DFT results

formula  space group  method  longitudinal speed of sound [km/s]  transverse speed of sound [km/s]  Debye temperature [K]  lab value
Ti2AlN MAX phase  -  BEEF-vdW  8.57  5.27  731  longitudinal speed of sound = 8.553 km/s (polycrystal, resonant ultrasound spectroscopy), transverse speed of sound = 5100 m/s (211 MAX phase), Debye temperature = 600 K (211 MAX phase, diffraction)
rock-salt RbCl  Fm-3m  RPBE  2.84  1.63  155  longitudinal speed of sound = 3.08 km/s (298 K), transverse speed of sound = 1.643 km/s (rock salt, 295 K, Hill average from single-crystal stiffnesses, ultrasonic pulse), Debye temperature = 165 K (calorimetric, limit T to 0 K)
chalcopyrite ZnGeAs2  -  optB88-vdW  4.62  2.68  308  transverse speed of sound = 2.73 km/s, Debye temperature = 263 K (from elastic constants)
A15 V3Ga  Pm-3n  vdW-DF2  4.99  0.999  109  Debye temperature = 310 K (calorimetric, 0 K value, argon-quenched from 1250 °C)
yttrium gallium garnet (Y3Ga5O12)  -  r2SCAN+D4  7.18  3.95  581  Debye temperature = 585 K (garnet, from elastic constants)
Th3P4-type La3Se4  -  AM05  4.08  2.15  243  Debye temperature = 195 K (calorimetric)
KLuW2O8  C2/c  BEEF-vdW  3.87  1.69  215  Debye temperature = 303 K (calorimetric, T^3 term of the low-temperature heat capacity)
MgCu2-type ZrZn2  -  revPBE+D3  5.35  3.13  412  Debye temperature = 327 K (cubic Laves phase, MgCu2 type, polycrystal, calorimetric, at 0 K, zero field)